formula  space group  case  theory  theoretical energy gap [eV]  lab value
3R-WS2  R3m  sheet, 4 layers  HSE06@PBE  1.5  WS2 (R3m): optical gap = 1.95 eV (film, 1 layer, 295 K, micro-photoluminescence peak)